{"formula": "Ag2Mn2NiO6", "sg": "R3", "case": "2 GPa", "xc": "r2SCAN", "magnetic moment [μ_B/atom]": 0.2}
{"formula": "CoCrO6Y2", "sg": "R-3", "case": "constrained to the La2CoCrO6 lattice", "xc": "r2SCAN", "magnetic moment [μ_B/atom]": 0.6}
{"formula": "Fe2Co", "sg": "P-3m1", "xc": "WC", "magnetic moment [μ_B/atom]": 2.3}
{"formula": "MnCoFe6Pt2Ni6", "sg": "Cm", "xc": "PBEsol", "magnetic moment [μ_B/atom]": 1.5}
{"formula": "rutile MoO2", "sg": "P42/mnm", "case": "+1.5% biaxial strain in the (110) plane", "xc": "PBEsol", "magnetic moment [μ_B/atom]": 0.6}
{"formula": "CuNi3Pt4", "sg": "P4/mmm", "case": "10 GPa", "xc": "MS0", "magnetic moment [μ_B/atom]": 0.5}
{"formula": "stannite-type CuInMn2Se4", "case": "-1% strain applied along the [110] axis", "xc": "vdW-DF-C09", "magnetic moment [μ_B/atom]": 0.0}
{"formula": "Cr2Fe2Ni3Pt", "sg": "I4mm", "xc": "PBEsol", "magnetic moment [μ_B/atom]": 0.8}
{"formula": "RbSmO2", "sg": "R-3m", "case": "-1.5% uniaxial strain along [0001]", "xc": "r2SCAN", "magnetic moment [μ_B/atom]": 1.2}
{"formula": "manganese aluminum boride MAB phase", "case": "biaxial ε∥ = +1.2%, (001) plane", "xc": "HSE06", "remark": "doubtful: the run may have ended in a false, metastable or unconverged electronic or spin state", "magnetic moment [μ_B/atom]": 0.2}
{"formula": "InMn2Ta", "sg": "P4/mmm", "xc": "HSE06", "magnetic moment [μ_B/atom]": 1.4}
{"formula": "BeMn2Se2Te", "sg": "P3m1", "xc": "PBEsol+SOC", "remark": "not the ground state", "magnetic moment [μ_B/atom]": 1.7}
{"formula": "Ti5FeSn2O", "sg": "Cm", "xc": "HSE06", "magnetic moment [μ_B/atom]": 0.4}
{"formula": "Al4Co3", "sg": "I4/mmm", "xc": "r2SCAN", "magnetic moment [μ_B/atom]": 0.5}
{"formula": "Np2Pt2Sn", "sg": "P4/mbm", "xc": "LDA", "magnetic moment [μ_B/atom]": 1.4}
{"formula": "BrI2Ti", "sg": "Ama2", "xc": "HSE06+D3(BJ)", "magnetic moment [μ_B/atom]": 0.2}
{"formula": "U2Pt2Sn", "sg": "P4/mbm", "xc": "PBEsol", "magnetic moment [μ_B/atom]": 0.7}
{"formula": "CoCuO6Y2", "sg": "R-3", "xc": "HSE06", "magnetic moment [μ_B/atom]": 0.2}
{"formula": "Mo3ReS7Se", "sg": "P3m1", "xc": "rVV10", "magnetic moment [μ_B/atom]": 0.0}
{"formula": "Al2Ti5V", "sg": "R-3m", "xc": "HISS", "magnetic moment [μ_B/atom]": 0.5}
{"formula": "1T-vanadium ditelluride", "sg": "P-3m1", "case": "under uniaxial strain of +1% in the [0001] direction, other dimensions fixed", "xc": "rev-vdW-DF2+SOC", "magnetic moment [μ_B/atom]": 0.3}
{"formula": "CFe2SnW", "sg": "P4/mmm", "case": "biaxial ε∥ = -2%, (001) plane", "xc": "mBEEF", "magnetic moment [μ_B/atom]": 0.7}
{"formula": "CuO8S2Zn", "sg": "C2/m", "case": "+2.25% biaxial strain parallel to (001), zero out-of-plane strain", "xc": "HSE06", "magnetic moment [μ_B/atom]": 0.1}
{"formula": "CoMo4Nb", "sg": "F-43m", "xc": "GAM", "remark": "not the ground state", "magnetic moment [μ_B/atom]": 0.6}
{"formula": "quaternary Heusler CoCrFeGe", "sg": "F-43m", "xc": "LDA", "magnetic moment [μ_B/atom]": 0.8, "expt.": "saturation moment per atom 0.75 μB (polycrystal, 5 K, M(H) in a PPMS)"}
{"formula": "F6NiPd", "sg": "R-3", "case": "up-up-down-down spin configuration", "xc": "mTASK", "magnetic moment [μ_B/atom]": 0.0, "expt.": "F6NiPd (LiSbF6 type, R-3): saturation moment per atom 0.177 μB (4.2 K, magnetization vs 1/H)"}
{"formula": "Rh3MnAs4", "sg": "Pm", "xc": "PBEsol", "magnetic moment [μ_B/atom]": 0.1}
{"formula": "MnPdS2", "sg": "R-3m", "xc": "LDA", "magnetic moment [μ_B/atom]": 0.5}
{"formula": "MnFe3Ga4", "sg": "P4/mmm", "xc": "PBEsol", "magnetic moment [μ_B/atom]": 0.5}
{"formula": "BaCrF6", "sg": "Fm-3m", "case": "up-up-down magnetic order", "xc": "optPBE-vdW", "magnetic moment [μ_B/atom]": 0.1}
{"formula": "manganese diboride (MnB2)", "sg": "P6/mmm", "case": "-1.2% strain applied along the [0001] axis", "xc": "PBEsol", "magnetic moment [μ_B/atom]": 0.0, "expt.": "unstrained MnB2 (AlB2 type, P6/mmm): saturation moment per atom 0.0833 μB (bulk magnetic measurements)"}
{"formula": "CCo2MgRu", "sg": "P4/mmm", "xc": "PBEsol", "magnetic moment [μ_B/atom]": 0.4}